MgSiF6·6H2O (P21/c): theory against experiment

### Volume
| source | value | notes |
|---|---|---|
| expt. | 10.32 Å³/atom | diffraction |
| r²SCAN+rVV10 | 9.37 Å³/atom | calculated |

### Density
| source | value | notes |
|---|---|---|
| expt. | 1.788 g/cm³ | - |
| r²SCAN+rVV10 | 1.87 g/cm³ | calculated |

### Formation energy
| source | value | notes |
|---|---|---|
| expt. | -4579 kJ/mol for MgSiF6(H2O)6, or -1.825 eV/atom | formation enthalpy, monoclinic |
| r²SCAN+rVV10 | -1.868 eV/atom | calculated |